| Crystal | Space group | Case | Functional | Result | lab value |
|---|---|---|---|---|---|
| Sn5Ge2Si3 | R3m | - | DFT-LDA | calculated band gap 0.00 eV | - |
| Co7 Mo1 | P$\bar{6}$m2, no. 187 | - | WC | density of states within about 0.2 eV of the Fermi level 0.918 states/eV per atom; spin polarisation near the Fermi level -27.85 %; largest spin moment on one atom 1.584 μB | - |
| rock-salt NaCl | - | +1.5% isotropic strain within the (110) plane | DFT-LDA | volume 21.1 Å³ per atom | unstrained NaCl (Fm-3m): volume 22.43 Å³/atom (diffraction) |
| Hf3 Pd4 Si4 | Immm, no. 71 | - | DFT (r2SCAN) | volume 15.8 Å³ per atom | - |
| SnBr$_4$ (tetrabromostannane) | C2/c, no. 15 | at 8 GPa | PBEsol+D3 | volume 24.6 Å³ per atom | SnBr4 (P21/c) at ambient pressure: volume 38.96 Å³/atom (diffraction) |
| Ni5 Si2 | C2/c, no. 15 | - | optPBE-vdW | density of states within about 0.4 eV of the Fermi level 0.630 states/eV per atom | - |
| Cu4ZnSn | C2/m | - | DFT (r2SCAN) | formation energy 0.03 eV per atom | - |
| Mo1 Sn2 | Fddd, no. 70 | - | hybrid DFT (HSE06) | volume 20.5 Å³ per atom | - |